DFT results

PBEsol predicts that CdMg4O5 (space group I4/mmm) has a mean electron effective mass of 0.32 electron masses. HSE06 gives GeSiC (space group Ima2) (under 4.5 GPa) a density of states within about 0.2 eV of the Fermi level of 0.303 states/eV per atom. r2SCAN0 gives Li$_2$O (lithium oxide) (space group Pnma) (uniaxially strained by -0.75% along [001]) a calculated band gap of 9.00 eV. In experiments on unstrained Li2O (Fm-3m), the band gap is 8.0 eV. HSE06 gives SrCaCoMoO$_6$ (space group P4/n) a net magnetic moment of 0.30 μB per atom. r2SCAN gives Pb$_2$Cd$_3$SeTe$_4$ (space group I4mm) (under 6 GPa) a volume of 27.1 Å³ per atom. MACE-MPA-0 (machine-learned potential) gives ZrAu$_6$Al (space group P4/mmm) a lowest optical phonon at the zone centre (negative if imaginary) of 33.71 cm⁻¹. r2SCAN gives ZnSe (zinc selenide) (space group Fm$\bar{3}$m) a lattice constant a of 5.316 Å, a density of 6.381 g/cm³, a mean distance to the nearest neighbour of 2.658 Å, a shortest distance from Zn to its first shell of neighbours of 2.658 Å and a longest distance from Zn to its first shell of neighbours of 2.658 Å. In experiments on ZnSe (cubic, F-43m), the density is 5.266 g/cm³ (300 K). mTASK gives YCuS$_2$ (space group C2/m) a hole mass (harmonic mean over directions) of 0.943 m_e. GLLB-SC gives a two-dimensional crystal of InCl$_3$ (indium(III) chloride) a mean electron effective mass of 1.01 electron masses. HSE06 gives B2 TiPd (under 2.5 GPa) a density of states within about 0.2 eV of the Fermi level of 0.895 states/eV per atom and a mean Fermi velocity of 5.407 10⁵ m/s. r2SCAN+rVV10 predicts that TaMoTe4 (space group Amm2) has a density of states within about 0.2 eV of the Fermi level of 0.526 states/eV per atom. r2SCAN gives Nb2GeO6 (space group C2/c) (on the lattice of Nb2SnO6) a hole mass (harmonic mean over directions) of 1.608 m_e. LDA gives C$_3$H$_3$IN$_2$O$_3$ (space group P2$_1$/m) a formation energy of -0.28 eV per atom. PET-MAD-S 1.6 (machine-learned potential) predicts that RhPbS (space group P2$_1$/c) (remark: without LO-TO splitting) has a highest zone-center phonon frequency of 377 cm⁻¹. rev-vdW-DF2 predicts that Pb$_2$ZnO$_2$Cl$_2$ (space group C2/m) has a volume of 20.2 Å³ per atom. r2SCAN predicts that Hg$_5$Cd$_2$Te$_7$ (space group R$\bar{3}$m) has a formation energy of -0.14 eV per atom. GFN1-xTB (tight binding) predicts that Zr2S (space group P63/mmc) (at 10 GPa) has a density of states within about 0.2 eV of the Fermi level of 3.010 states/eV per atom. LDA predicts that NbSn$_3$Se$_6$Te$_2$ (space group P3m1) has a density of states within about 0.4 eV of the Fermi level of 0.613 states/eV per atom. PBEsol gives rutile magnesium fluoride (under biaxial strain of +1% in the (110) plane) a lowest optical phonon at the zone centre (negative if imaginary) of 90.72 cm⁻¹, a mean electronic relative permittivity of 2.038 and a long-wavelength refractive index (mean over directions) of 1.427. In the lab, unstrained MgF2 (P42/mnm) shows a refractive index of 1.39 (at 500 nm, wavelength approximate). In the lab, unstrained MgF2 (rutile, P42/mnm) shows an electronic permittivity of 1.91. PBEsol gives W$_2$Ta$_3$Ni (space group P4/mmm) a bulk modulus of 244 GPa. r2SCAN gives Na$_2$ScFeO$_4$ (space group P2/m) (remark: doubtful) a hole mass (harmonic mean over directions) of 1.472 m_e. evGW@r2SCAN gives Na$_2$La$_2$AsCl$_5$ (space group I4/mmm) a calculated band gap of 0.53 eV. HSE06 gives low quartz (silica) (shear strain of +1.2% between the [11$\bar{2}$0] and [0001] directions) an onset of strong absorption (10 per μm) of 9.630 eV, a reflectance at 589 nm of 3.709 %, a refractive index at 589 nm of 1.477, an extinction coefficient at 589 nm of 0.000, a refractive index at 193 nm of 1.562 and an extinction coefficient at 193 nm of 0.000. Measurements on unstrained SiO2 (quartz, P3121) find a refractive index of 1.544 (optical frequencies). PET-OMat-S (machine-learned potential) gives HfFe$_4$Zr (space group F$\bar{4}$3m) a volume of 14.2 Å³ per atom. PBEsol gives orthorhombic indium monosulfide (space group Pnnm) a mean electron effective mass of 0.24 electron masses. In the lab, InS (Pnnm) shows an electron mass of 0.4 m_e (orthorhombic). vdW-DF gives Sr$_6$Al$_2$O (space group Fm$\bar{3}$m) (in the unit cell of Sr$_6$In$_2$O) a density of states within about 0.2 eV of the Fermi level of 1.242 states/eV per atom. LDA predicts that Zn$_2$Ga$_3$AlIn$_2$ (space group Immm) has a density of states within about 0.2 eV of the Fermi level of 0.322 states/eV per atom. r2SCAN predicts that Zn2SiO4-V (space group Imma) (-3.6% biaxial strain in the (100) plane) has a mean electron effective mass of 0.34 electron masses. HSE06 gives CsS$_3$F (space group R3m) a calculated band gap of 3.00 eV. r2SCAN+rVV10 gives V$_3$Ru$_2$ (space group C2/c) (in the unit cell of V$_3$Co$_2$) a density of states within about 0.4 eV of the Fermi level of 0.894 states/eV per atom. LDA predicts that C$_7$H$_{10}$N$_2$O$_2$ (space group P$\bar{1}$) (under 4 GPa) has a calculated smallest direct gap of 3.993 eV. PBEsol gives Pb$_2$CdSnTe$_4$ (space group I4/mmm) (remark: doubtful) a density of states within about 0.4 eV of the Fermi level of 0.188 states/eV per atom.